DFT results

Pd2HfGa (space group Fm-3m)
functional: r2SCAN meta-GGA
V/N: 16 A^3/atom

monoclinic manganese(II) tungstate (space group P2/c)
functional: r2SCAN meta-GGA
remark: the highest polar mode's
long-wavelength transverse optical (TO) phonon frequency: 831 cm-1

NaCl-type lanthanum antimonide
functional: AM05
a: 6.460 Å
measured: a = 6.49 Å (rock salt)

RbSb (space group P212121), on the r2SCAN+rVV10 structure
functional: G₀W₀@r2SCAN
theoretical minimum direct energy gap: 1.44 eV
measured: band gap = 0.88 eV

normal spinel ZFO, at the r2SCAN+U geometry
functional: mBJ
theoretical minimum direct energy gap: 2.06 eV
measured: smallest direct gap = 2.3 eV (spinel, optical)

kieserite-type FeSO4·H2O
functional: HSEsol
a: 6.826 Å
unit cell dimension b: 7.731 Å
c-axis length: 7.573 Å
angle between the a and c axes: 115.74 degrees
measured: a = 7.04, b = 7.576, c = 7.745 Å (single crystal, 113 K, single-crystal XRD, on the paper's own axes)

orthorhombic Ba2GdInTe5 (barium gadolinium indium telluride) (space group Cmc21)
functional: rVV10
a: 4.616 Å
unit cell dimension b: 20.457 Å
c-axis length: 14.308 Å
measured: a = 4.501, b = 20.064, c = 14.078 Å (153 K, diffraction, on the paper's own axes)

antifluorite diberyllium boride (space group Fm-3m)
functional: rev-vdW-DF2
a: 4.564 Å
measured: a = 4.67 Å (cubic)

FeGe2 (space group I4/mcm)
functional: PBE0
formation enthalpy: 0.1 eV atom⁻¹

La3LuSe6 (space group Pnnm)
functional: optB86b-vdW
a: 14.652 Å
unit cell dimension b: 17.632 Å
c-axis length: 4.161 Å
measured: a = 14.62, b = 17.574, c = 4.154 Å (single crystal, 193 K, single-crystal X-ray diffraction, on the paper's own axes)

Rb3Nb2AsSe11 (space group Cc)
functional: B3LYP
theoretical minimum direct energy gap: 2.50 eV

monoclinic Ag2MoI4O14 (space group C2/c)
functional: PBE0
theoretical bandgap: 4.3 eV

tetragonal intermetallic YAg2 (space group I4/mmm)
functional: LAK
a: 3.802 Å
c-axis length: 9.551 Å
measured: a = 3.701, c = 9.201 Å (MoSi2 type)

alpha-cadmium(II) sulfate
functional: vdW-DF2
formation enthalpy: -1.4 eV atom⁻¹
measured: formation enthalpy = -933.4 kJ/mol (single crystal, 298 K)

(NH4)6Sb4(SO4)3F12 (space group P3)
functional: r2SCAN+D3
V/N: 10 A^3/atom

hexagonal Mo5Ge3 (molybdenum germanide) (space group P63/mcm)
functional: r2SCAN0
V/N: 15 A^3/atom

defect stannite HgIn2Te4
functional: DFT-LDA
theoretical bandgap: 0.3 eV
measured: band gap = 0.9 eV (defect stannite, single crystal, 300 K, direct, E perpendicular to c, electroreflectance)

BGO (BGO)
functional: BLYP
V/N: 17 A^3/atom
measured: volume = 15.34 Å³/atom (diffraction)

monoclinic lithium metaborate
functional: DFT-LDA
V/N: 9 A^3/atom
measured: volume = 9.26 Å³/atom (diffraction)

delafossite cuprous chromite
functional: HSE06 hybrid DFT
theoretical minimum direct energy gap: 3.53 eV
measured: smallest direct gap = 3.24 eV (powder, 295 K, diffuse reflectance)

CdI2-type vanadium dichloride (space group P-3m1)
functional: HSE06+D3
theoretical minimum direct energy gap: 4.31 eV

monoclinic LaVI5O16 (space group P21/c)
functional: revPBE
formation enthalpy: -0.8 eV atom⁻¹

BaCuTeF (space group P4/nmm)
functional: revPBE
a: 4.484 Å
c-axis length: 9.668 Å
measured: a = 4.43, c = 9.371 Å (cell quoted from ICSD entry 245624)

Ba3V2O8 (space group R-3m)
functional: DFT (PBEsol)
a: 5.735 Å
c-axis length: 21.163 Å
measured: a = 5.773, c = 21.339 Å (diffraction)

orthorhombic palladium iodate (space group Pbca)
functional: HSE06, corrected for spin-orbit coupling
theoretical bandgap: 3.1 eV

chalcopyrite CuGaS2 (space group I-42d)
functional: HSE06+D3
theoretical minimum direct energy gap: 2.34 eV
measured: band gap = 2.43 eV (chalcopyrite, direct)

orthorhombic strontium plumbate (space group Pnma)
functional: PBE0
theoretical minimum direct energy gap: 2.08 eV
measured: band gap = 1.76 eV (optical)

monoclinic Ba2GaSe4 (barium gallium selenide) (space group P21/c)
functional: B3LYP
a: 13.514 Å
unit cell dimension b: 6.583 Å
c-axis length: 21.554 Å
angle between the a and c axes: 104.72 degrees
measured: a = 13.239, b = 6.431, c = 20.643 Å (single crystal, single-crystal X-ray diffraction, on the paper's own axes)

β-PbO2 (space group P42/mnm)
functional: revTPSS
formation enthalpy: -0.8 eV atom⁻¹
measured: formation enthalpy = -277 kJ/mol, or -0.957 eV/atom (rutile, 298 K)

rock-salt titanium mononitride
functional: AM05
remark: the same as its TO mode, since it is a metal in this method
wavenumber of the LO mode at the zone centre: 537 cm-1

hexagonal intermetallic Sc5Ga3 (space group P63/mcm)
functional: r2SCAN meta-GGA
a: 8.079 Å
c-axis length: 5.944 Å
measured: a = 8.067, c = 6.036 Å (Si3Mn5 type)

cubic yttrium dialuminide (space group Fd-3m), with r2SCAN cell and atomic positions
functional: RPA
incompressibility: 81 GPa
measured: bulk modulus = 80 GPa